| Formula | Symmetry | System | Functional | Remark | Result | experimental value |
|---|---|---|---|---|---|---|
| VWTa<sub>4</sub> | P4/mmm, no. 123 | - | HSE06 | doubtful: it includes the strain energy of another functional's geometry | heat of formation -0.03 eV per atom | - |
| HfCaO<sub>3</sub> | R-3, no. 148 | - | r2SCAN+D3(BJ) | - | heat of formation -3.67 eV per atom | HfCaO3 (Pnma): formation enthalpy -433 kcal/mol, or -3.755 eV/atom (298 K) |
| NbO | R-3m, no. 166 | - | r2SCAN | - | mean atomic volume 10.9 Å³ per atom | NbO (Pm-3m): volume 12.44 Å³/atom (diffraction) |
| ordered InSn<sub>0.5</sub>Ge<sub>0.5</sub>Se<sub>2</sub> | P2/m, no. 10 | - | mBEEF | - | electronic DOS in a window of about ±0.2 eV centered on the Fermi energy 0.392 states/eV per atom | - |
| MgAs<sub>2</sub>O<sub>6</sub> | P-31m, no. 162 | -2.4% uniaxial strain along [11-20] | HSE06 | - | computed band-gap energy 5.64 eV | - |
| infinite-layer NiLaO<sub>2</sub> | - | -2% biaxial strain in the (100) plane | r2SCAN | doubtful | mean atomic volume 12.8 Å³ per atom | - |
| Na<sub>2</sub>CsH<sub>3</sub> | Immm, no. 71 | - | AFQMC | - | cohesive energy (E<sub>coh</sub>) 1.968 eV per atom | - |
| PtZn<sub>2</sub>O<sub>4</sub> | Cmmm, no. 65 | - | HSE06 | - | heat of formation -1.04 eV per atom | - |
| WLaO<sub>4</sub> | Cmmm, no. 65 | - | MACE-MPA-0 (machine-learned potential) | - | shear modulus (VRH average) 49.06 GPa; Hill Young's modulus E<sub>H</sub> 132.5 GPa; Poisson's ratio ν<sub>H</sub> in the Hill approximation 0.350; v<sub>L</sub> (polycrystal) 5.470 km/s; polycrystalline transverse sound velocity 2.626 km/s; Debye characteristic temperature from elastic data 356.1 K | - |
| Mg4RhAg | P4/mmm | - | PBEsol | - | softest optical mode frequency at q = 0 (negative if unstable) 64.24 cm-1; 300 K lattice-scattering resistivity in the basal plane 6.114 μΩ cm; ρ<sub>c</sub> (phonon-limited, 300 K) 7.523 μΩ cm; λ 0.187; electron MFP at room temperature 22.62 nm | - |
| Heusler GaCo<sub>2</sub>Fe | - | +1.6% biaxial strain in the (001) plane | PBEsol | - | softest optical mode frequency at q = 0 (negative if unstable) 209.3 cm-1 | - |
| A15 IrV<sub>3</sub> | Pm-3n, no. 223 | - | SevenNet-0 (machine-learned potential) | - | softest optical mode frequency at q = 0 (negative if unstable) 90.70 cm-1 | - |
| ordered Ti<sub>0.8</sub>Zr<sub>0.2</sub> | I4/m, no. 87 | - | rev-vdW-DF2 | - | computed band-gap energy 0.00 eV | - |
| stannite Cu2HgSiTe4 | I-42m | +1.6% uniaxial strain along [100], other dimensions held | PBEsol+D3 | - | computed band-gap energy 0.00 eV | - |
| MgLu2SiO6 | R-3 | - | PBEsol | - | elastic modulus C<sub>33</sub> 296.8 GPa; elastic modulus C<sub>44</sub> 59.04 GPa; Poisson's ratio ν<sub>H</sub> in the Hill approximation 0.291; v<sub>L</sub> (polycrystal) 5.575 km/s; polycrystalline transverse sound velocity 3.029 km/s; Debye characteristic temperature from elastic data 465.6 K | - |
| MgBaPH | P6<sub>3</sub>mc, no. 186 | -2% biaxial strain in the (0001) plane | PBEsol | without LO-TO splitting | highest-frequency Γ mode without LO–TO splitting 1159 cm-1 | - |
| ordered TaSnS<sub>3.5</sub>Se<sub>0.5</sub> | P3m1, no. 156 | +1.5% uniaxial strain along [11-20] | r2SCAN+D3(BJ) | - | strain averaged over the two transverse directions -0.358 % | - |
| Sc<sub>3</sub>LuN<sub>2</sub>O<sub>3</sub> | Cm, no. 8 | - | PBEsol | - | heat of formation -2.69 eV per atom | - |
| LiAg<sub>2</sub>SbTe<sub>4</sub> | I-42m, no. 121 | - | PET-OMAD-S (machine-learned potential) | - | heat of formation -0.12 eV per atom | - |
| In2NP | P3m1 | +0.75% biaxial strain in the (0001) plane | PBEsol | without LO-TO splitting | highest-frequency Γ mode without LO–TO splitting 523 cm-1 | - |
| AuGeAs<sub>2</sub> | C2/m, no. 12 | at 20 GPa | HSE06 | without LO-TO splitting | highest-frequency Γ mode without LO–TO splitting 259 cm-1 | - |
| AlBN<sub>2</sub> | P3m1, no. 156 | +6.75% shear strain between [11-20] and [1-100] | PBEsol | - | energy relative to the unstrained structure 15.14 meV atom⁻¹; τ<sub>shear</sub> 8.142 GPa | - |
| Zn<sub>3</sub>PdCu<sub>2</sub> | P4/mmm, no. 123 | - | MACE-MPA-0 (machine-learned potential) | - | mean atomic volume 13.5 Å³ per atom | - |
| ordered SnS<sub>0.25</sub>Se<sub>0.25</sub>Te<sub>0.5</sub> | R-3m, no. 166 | on the lattice of Pb4SSeTe2 | PBEsol | - | softest optical mode frequency at q = 0 (negative if unstable) -63.03 cm-1 | - |